MS2 run on WMo3S2Te6 [Imm2] finished: theoretical minimum vertical band gap = 0.586 eV
rev-vdW-DF2 run on orthorhombic SnTe [#62] (remark: doubtful: the gap is so narrow that the bands may be crossed or inverted) finished: theoretical minimum vertical band gap = 0.449 eV [experimental value: SnTe (Fm-3m): band gap 0.3 eV (0 K)]
LDA run on BaIrPtO6 [P312], -0.5% biaxial strain in the (0001) plane finished: electronic density of states near the Fermi level (within about 0.2 eV) = 0.793 states/eV per atom, DOS spin polarization near EF = 5.67 %, maximum local spin moment = 0.387 Bohr magnetons
MACE-MPA-0 (machine-learned potential) run on hexagonal Ti2Sn [#194] finished: average volume per atom = 18.2 A^3/atom [experimental value: volume 17.81 Å³/atom (diffraction)]
GGA-PBEsol run on hexagonal AuCu5 [#189] finished: compression modulus = 168 GPa
HSE run on cubic K2ZrTaO6 [#225] finished: minimum optical phonon frequency ω_min at the Γ point (imaginary modes negative) = 158.9 cm-1
HSE run on tetragonal Bi2O2Se [#139], uniaxial [100] strain of -2.4% finished: average volume per atom = 18.2 A^3/atom [experimental value: unstrained Bi2O2Se (I4/mmm): volume 18.49 Å³/atom (diffraction)]
GGA-PBEsol run on orthorhombic CuZnGa2 [#63], ε_biax = -2% in the (010) plane finished: average volume per atom = 14.8 A^3/atom
LDA run on trigonal Sc2N3 [#164] (remark: doubtful: it relaxed to a cell whose proportions differ from the given one's by over 8%) finished: electronic density of states near the Fermi level (within about 0.2 eV) = 0.878 states/eV per atom
HSE run on monoclinic LaNiAl [#12] finished: θD from elastic constants = 300.3 K [experimental value: LaNiAl (phase not stated): Debye temperature 228 K (calorimetric, heat capacity)]
HSE run on cubic Ag7In [#225] finished: theoretical E_gap = 0.00 eV
r²SCAN run on cubic AlYCu2 [#225] finished: C44 = 23.36 GPa, Voigt-Reuss-Hill Poisson ratio ν_VRH = 0.370, polycrystalline longitudinal sound velocity = 4.785 km/s, isotropic aggregate VS = 2.172 km/s, θD from elastic constants = 285.8 K
r²SCAN run on orthorhombic Sn2ZnS2Se [#36] finished: theoretical density = 4.373 g cm⁻³, average nearest-neighbor distance = 2.428 Å, lattice parameter a = 11.54 Å, b-axis length = 9.512 Å, unit-cell edge length c = 6.169 Å, mean distance between the tin site and the 4 closest atoms = 2.865 Å
r²SCAN run on hexagonal CaIrO3 [#182], ε_biax = +0.5% in the (0001) plane finished: average volume per atom = 13.6 A^3/atom [experimental value: unstrained CaIrO3 (Cmcm): volume 11.31 Å³/atom (205 K, diffraction)]
HSE run on tetragonal CdSnBi2 [#123] (remark: doubtful: it includes the strain energy of another functional's geometry) finished: formation enthalpy = 0.15 eV atom⁻¹
optPBE-vdW run on trigonal Sn3SeTe2 [#164] finished: average volume per atom = 31.8 A^3/atom
SCAN run on hexagonal SrCaPt6In4 [#191] (remark: doubtful) finished: electronic density of states near the Fermi level (within about 0.4 eV) = 0.270 states/eV per atom
SevenNet-0 (machine-learned potential) run on orthorhombic Pb2MgZnS4 [#47] finished: average volume per atom = 22.9 A^3/atom
evGW0@r²SCAN run on monoclinic CaGe4O9 [#5], ε_biax = -0.5% in the (010) plane finished: theoretical minimum vertical band gap = 6.080 eV
GFN1-xTB (tight binding) run on tetragonal ZrRh8 [#139] finished: compression modulus = 161 GPa
r²SCAN+D4 run on BiInSe3 [R3m] finished: theoretical minimum vertical band gap = 1.135 eV
HSE run on orthorhombic K4F3Br [#47] finished: formation enthalpy = -2.49 eV atom⁻¹
GGA-PBEsol run on Ta2RuCo3 [R-3m] finished: R(589 nm) = 65.85 %, real refractive index (589 nm) = 2.982, extinction coefficient k at 589 nm = 4.367, real refractive index (193 nm) = 1.274, extinction coefficient k at 193 nm = 2.457
GGA-PBEsol run on tetragonal BaPtIrSi2 [#119] finished: average volume per atom = 20.4 A^3/atom
GW (G0W0@r²SCAN) run on orthorhombic AgCNS, uniaxial [001] strain of +1% finished: theoretical minimum vertical band gap = 3.892 eV
SevenNet-l3i5 (machine-learned potential) run on monoclinic Ru4NiSi5 [#12] finished: formation enthalpy = -0.56 eV atom⁻¹
GGA-PBEsol run on rhombohedral BaMoCl6 [#148] finished: theoretical E_gap = 0.00 eV
PET-OMat-S (machine-learned potential) run on orthorhombic CaCePd2As2 [#51] finished: compression modulus = 79 GPa
GGA-PBEsol run on tetragonal Co2PdGeSi2 [#123] finished: net magnetization = 0.17 Bohr magnetons per atom
GGA-PBEsol run on orthorhombic Fe4Pt3Mn [#47] finished: polycrystalline longitudinal sound velocity = 4.524 km/s, isotropic aggregate VS = 2.313 km/s, θD from elastic constants = 326.9 K
r²SCAN run on AuInOSe [P4mm] finished: theoretical E_gap = 0.00 eV
GGA-PBEsol run on tetragonal TaCo5Zn4 [#123], fixed TaPd5Zn4 cell finished: compression modulus = 53 GPa